DFT results

ordered Rb0.5Li0.5TaO3 (Amm2), biaxially strained by -3% in the (001) plane, cell otherwise fixed; PBE; average electron effective mass 0.47 m_e
YLuTa2O8 (P2), -1.2% biaxial strain parallel to (010); HSE06@PBE; calculated minimum direct band gap 6.401 eV
NiCu3 (Pmmm), biaxially strained by -3.6% in the (001) plane, cell otherwise fixed; PBE; mean NN distance 2.458 Å; min. Cu–1NN distance 2.458 Å; longest Cu bond length in the first coordination shell 2.591 Å
ordered Sn0.5Ge0.5Se0.5S1.5 (P1), uniaxial strain ε = -1.5% along [001]; PBE; average electron effective mass 0.32 m_e
Ba3ZnCrO6 (R-3c); PBE+U; volume 15.4 Å³ per atom
In6NAs5 (P3m1); PBE; ΔH_f -0.07 eV per atom
ZrGeTe4 (Cmc2_1); LDA (remark: doubtful: the gap is so narrow that the bands may be crossed or inverted); calculated E_g 0.02 eV [measured: band gap 0.5 eV (photoresponse onset)]
AuCu3Ge4 (P2/m), uniaxial strain ε = -1.5% along [100]; PBEsol; average DOS within approximately ±0.2 eV of the Fermi level 0.337 states/eV per atom; strain energy 1.991 meV per atom; σ (uniaxial, tension positive) -2.519 GPa